HSE03 run on Ge2W (No. 139) finished: volume = 15.0 Å³ per atom
MACE-MPA-0 (machine-learned potential) run on Ba2OHI (No. 12) finished: volume = 29.8 Å³ per atom
rev-vdW-DF2 run on Sn2TiSe5S (No. 8) finished: volume = 24.3 Å³ per atom
DFT (PBEsol) run on Sr6IrO (P-31m) finished: volume = 38.4 Å³ per atom
DFT-LDA run on SnCdSSe (No. 10), biaxially strained by -2.4% in the (001) plane finished: volume = 21.8 Å³ per atom
PBE0 run on RbLiGeF6 (No. 149) finished: volume = 15.7 Å³ per atom
r2SCAN meta-GGA run on URe2 (No. 194), under uniaxial strain of +1% in the [0001] direction finished: volume = 17.9 Å³ per atom [measured: unstrained URe2 (P63/mmc): volume = 18.24 Å³/atom (diffraction)]
MACE-MPA-0 (machine-learned potential) run on Na4SrCO (No. 187) finished: volume = 22.0 Å³ per atom
AM05 run on simple cubic Si, biaxially strained by +2.25% in the (001) plane (remark: doubtful: the k-mesh, or the interpolation on it, may be too coarse) finished: volume = 16.4 Å³ per atom [measured: unstrained Si (Fd-3m): volume = 20.02 Å³/atom (298 K, diffraction)]
DFT-LDA run on Ba4PtP (No. 10) finished: volume = 41.9 Å³ per atom
DFT-LDA run on CdO (Fm-3m), -1% biaxial strain in the (001) plane finished: volume = 12.6 Å³ per atom [measured: unstrained CdO (Fm-3m): volume = 12.95 Å³/atom (diffraction)]
WC run on BeZnTe2 (No. 115), biaxially strained by +1.5% in the (001) plane finished: volume = 25.2 Å³ per atom